We ran PET-MAD-S 1.6 (machine-learned potential) on MgAu₂SiS₂Se₂ [C2] (remark: without LO-TO splitting) and found that its highest zone-center phonon is 484 cm⁻¹.
We ran rVV10 on CS2 [P42/mnm] (at 4.5 GPa) (remark: without LO-TO splitting) and found that its highest zone-center phonon is 1485 cm⁻¹. Experimentally, CS2 (Cmce) at ambient pressure has a highest zone-centre phonon of 1530 cm⁻¹ (ATR infrared).
We ran PET-MAD-S 1.6+D3(BJ) (machine-learned potential) on Bi₂Sb₂SeTe₅ [Cm] (remark: without LO-TO splitting) and found that its highest zone-center phonon is 179 cm⁻¹.
We ran PET-OMat-S (machine-learned potential) on W₆CoPtNi₄ [Amm2] (remark: without LO-TO splitting) and found that its highest zone-center phonon is 233 cm⁻¹.